DFT results

## TaTiSi (space group I4/mmm)
DFT (r2SCAN) results
remark: without LO-TO splitting
highest optical phonon frequency at Γ: 414 1/cm

## Ti$_2$CoAl$_3$ (space group R$\bar{3}$m), at 4 GPa
hybrid DFT (HSE06) results
remark: without LO-TO splitting
highest optical phonon frequency at Γ: 566 1/cm

## Zn$_3$Ag (space group Cmmm)
hybrid DFT (HSE06) results
remark: without LO-TO splitting
highest optical phonon frequency at Γ: 185 1/cm

## Y$_3$Zn$_2$CdIn$_6$ (space group C2/m)
PET-OMAD-S (machine-learned potential) results
remark: without LO-TO splitting
highest optical phonon frequency at Γ: 181 1/cm

## Ta$_5$Pt (space group C2/m), +0.75% biaxial strain in the (100) plane
SevenNet-0 (machine-learned potential) results
remark: without LO-TO splitting
highest optical phonon frequency at Γ: 132 1/cm

## SrHfV$_2$O$_8$ (space group P$\bar{3}$m1)
r²SCAN+D3(BJ) results
remark: without LO-TO splitting
highest optical phonon frequency at Γ: 993 1/cm

## KMgCuS2 (space group P2/c), at 1.5 GPa
hybrid DFT (HSE06) results
remark: without LO-TO splitting
highest optical phonon frequency at Γ: 417 1/cm

## C15 LaRh$_2$
MACE-MPA-0 (machine-learned potential) results
remark: without LO-TO splitting
highest optical phonon frequency at Γ: 214 1/cm

## LiInS2 (space group P-4m2)
DFT (r2SCAN) results
remark: without LO-TO splitting
highest optical phonon frequency at Γ: 369 1/cm
measured: LiInS2 (Pna21): highest zone-centre phonon = 400.4 cm⁻¹ (single crystal, polarized infrared reflectivity fit)

## SrAl$_2$O$_4$ (space group Pnma)
hybrid DFT (HSE06) results
remark: without LO-TO splitting
highest optical phonon frequency at Γ: 781 1/cm

## V$_2$Pd (space group Fmmm)
DFT (PBEsol) results
remark: without LO-TO splitting
highest optical phonon frequency at Γ: 308 1/cm

## CuAlSnSe4 (space group I-4), +1% biaxial strain in the (001) plane
DFT (LDA) results
remark: without LO-TO splitting
highest optical phonon frequency at Γ: 350 1/cm

## NbPd2Al (space group P4/mmm)
hybrid DFT (HSE06) results
remark: without LO-TO splitting
highest optical phonon frequency at Γ: 307 1/cm

## Mg$_2$CdZn$_2$Se$_5$ (space group R3m), on the lattice of Mg2CdZn2S5
PET-OMat-S (machine-learned potential) results
remark: without LO-TO splitting
highest optical phonon frequency at Γ: 375 1/cm

## quaternary Heusler MnCoNiSn (space group F$\bar{4}$3m)
hybrid DFT (HSE06) results
remark: without LO-TO splitting
highest optical phonon frequency at Γ: 231 1/cm

## NaLi$_2$AgI$_4$ (space group I$\bar{4}$2m), -4.5% uniaxial strain along [110], other dimensions held
DFT (PBEsol) results
remark: without LO-TO splitting
highest optical phonon frequency at Γ: 312 1/cm